{"compound": "phosphonium bromide", "space_group": "P4/nmm, tetragonal", "method": "r²SCAN+rVV10", "calculated energy band gap [eV]": 4.59}
{"compound": "Mn₄C", "space_group": "Pm3̄m, cubic", "method": "DFT (r2SCAN)", "calculated energy band gap [eV]": 0.00}
{"compound": "Ba2TiO4", "space_group": "I4/mmm", "method": "GW (G0W0@HSE06)", "calculated energy band gap [eV]": 3.97}
{"compound": "CaV5O7", "space_group": "P21", "method": "r²SCAN+U", "calculated energy band gap [eV]": 0.39}
{"compound": "Mg₂Fe₂Se₅", "space_group": "P2/c, monoclinic", "method": "r²SCAN+rVV10", "calculated energy band gap [eV]": 0.00}
{"compound": "germanium(II) selenide", "space_group": "R3̄m, rhombohedral", "system": "no spin", "method": "r²SCAN+rVV10", "calculated energy band gap [eV]": 0.10, "experimental value": "GeSe (Pnma): band gap 1.0 eV (single crystal, optical absorption)"}
{"compound": "SrI2", "space_group": "Pbca", "method": "hybrid DFT (HSE06)", "calculated energy band gap [eV]": 4.94}
{"compound": "PbScF₇", "space_group": "P1̄, triclinic", "method": "DFT (r2SCAN)", "calculated energy band gap [eV]": 3.41}